monoclinic Al4In2P3As3 [Cm]; r2SCAN meta-GGA; atomic volume 23 Å³/atom
trigonal ScSnGeSbSe5 [P3m1]; rVV10; atomic volume 26 Å³/atom
Ag4TiS4 [I-42m]; PET-MAD-S 1.6 (machine-learned potential); atomic volume 22 Å³/atom
trigonal In2SeS [P-3m1]; r²SCAN+D4; atomic volume 28 Å³/atom
cubic Ca3SiN [Pm-3m]; r2SCAN meta-GGA; atomic volume 22 Å³/atom
orthorhombic LiInSe2; DFT (PBEsol); atomic volume 26 Å³/atom
orthorhombic ZrTiO4 [Pmn21]; DFT (PBE); atomic volume 12 Å³/atom
cubic BaSrHfZrO6 [F-43m]; RPBE; atomic volume 15 Å³/atom
face-centered cubic Ir; MACE-MPA-0 (machine-learned potential); atomic volume 14 Å³/atom [experiment: volume 14.15 Å³/atom (diffraction)]
LiC [Immm]; PET-MAD-S 1.6 (machine-learned potential); atomic volume 12 Å³/atom [experiment: volume 11.99 Å³/atom (diffraction)]
tetragonal KNaH2 [P4/mmm]; optB88-vdW; atomic volume 19 Å³/atom
β-Mg2Si; DFT (PBE); atomic volume 21 Å³/atom [experiment: volume 21.34 Å³/atom (diffraction)]
orthorhombic KNaTe [Pnma]; BLYP; atomic volume 36 Å³/atom [experiment: volume 33.78 Å³/atom (diffraction)]
β-tin Si [I41/amd]; DFT (PBE); atomic volume 15 Å³/atom [experiment: Si (Fd-3m): volume 20.02 Å³/atom (diffraction)]
trigonal InAl2Sb3 [P3m1]; PET-MAD-S 1.6+D3(BJ) (machine-learned potential); atomic volume 31 Å³/atom
Al4Te2SeS [P3m1]; PET-OMAD-S+D3(BJ) (machine-learned potential); atomic volume 25 Å³/atom
orthorhombic Pt4Pd2Si3 [Amm2]; AM05; atomic volume 14 Å³/atom
L12 LuGa3; MACE-MPA-0 (machine-learned potential); atomic volume 19 Å³/atom [experiment: volume 18.11 Å³/atom (diffraction)]
HfTiGe2O8 [I-4m2]; PBE+U; atomic volume 11 Å³/atom
chalcopyrite AgGaS2; SevenNet-0 (machine-learned potential); atomic volume 22 Å³/atom [experiment: volume 21.30 Å³/atom (diffraction)]
3R graphite (C); DFT-LDA; atomic volume 9 Å³/atom [experiment: volume 8.74 Å³/atom (diffraction)]
RuVO3 [R3c]; PET-OMat-S (machine-learned potential); atomic volume 10 Å³/atom
monoclinic SnCl4 [P2/c]; SevenNet-0+D3(BJ) (machine-learned potential); atomic volume 27 Å³/atom
β-ZrSi [Cmcm]; DFT (PBEsol); atomic volume 17 Å³/atom [experiment: volume 17.49 Å³/atom (diffraction)]